monoclinic actinium iridium oxide Ac5Ir2O12 (#12)
functional: r2SCAN
modulus of rigidity (G): 51 GPa
modulus of elasticity: 135 GPa

orthorhombic nickel silicide Ni3Si2 (#63), O_i
functional: r2SCAN
relaxation volume Ω_rel of an interstitial oxygen atom: 12.8 Å3
net cell magnetic moment change ΔM for one added O atom: 0.00 Bohr magnetons

hexagonal scandium tantalum nitride Sc4TaN5 (#194)
functional: r2SCAN+rVV10
density: 6.51 g/cm³
formation energy ΔEcp relative to the most competing phases: 9 meV atom⁻¹
cohesive energy (E_coh): 7.05 eV/atom
density of states at the Fermi level: 0.06 per eV per atom

cubic scandium palladium germanide Sc2PdGe (#225)
functional: r2SCAN
mean atomic volume: 18.3 Å³/atom

La35YMo6O72 (P1)
functional: HSE06
calculated energy band gap: 3.72 eV

orthorhombic rubidium indium telluride RbInTe (#62)
functional: rev-vdW-DF2
mean atomic volume: 39.4 Å³/atom

hexagonal molybdenum sulfide MoS2 (#194), P_S
functional: a hydrogen-like model (on r2SCAN+rVV10's band mass)
remark: a hydrogen-like estimate
distance of the deepest charge transition level from the closer band edge: 0.09 eV
P acceptor level above the valence band maximum: 0.09 eV

Dion–Jacobson Nb2BiCsO7
functional: HSE06
calculated energy band gap: 3.96 eV

tetragonal lanthanum cobalt germanide LaCo2Ge2 (#139), double counting: fixed, kelvin: 600
functional: r2SCAN+DMFT at 600 K with a fixed double counting, paramagnetic
gap in the paramagnetic DMFT spectral function: 0.0 eV

Ca2Nb2O7 (Fd-3m)
functional: HSE06
formation energy from the elements: -2.99 eV/atom
lab value: Ca2Nb2O7 (P21): formation enthalpy = -3346 kJ/mol, or -3.153 eV/atom (298.15 K)

monoclinic Sc2O5Se (#14)
functional: r2SCAN
formation energy from the elements: -2.75 eV/atom

trigonal Mg32Bi15PO72 (#143)
functional: r2SCAN
density: 6.22 g/cm³
formation energy ΔEcp relative to the most competing phases: 28 meV atom⁻¹
cohesive energy (E_coh): 4.54 eV/atom